Simulation summary

Crystal  Space group  Functional  Atomic volume [Å³ per atom]  lab value
Rb2B10O14(OH)4·H2O  P-1  r²SCAN  10.8  volume 10.92 Å³/atom (diffraction)
Zn2MgAs2  No. 164  HSE  19.2  -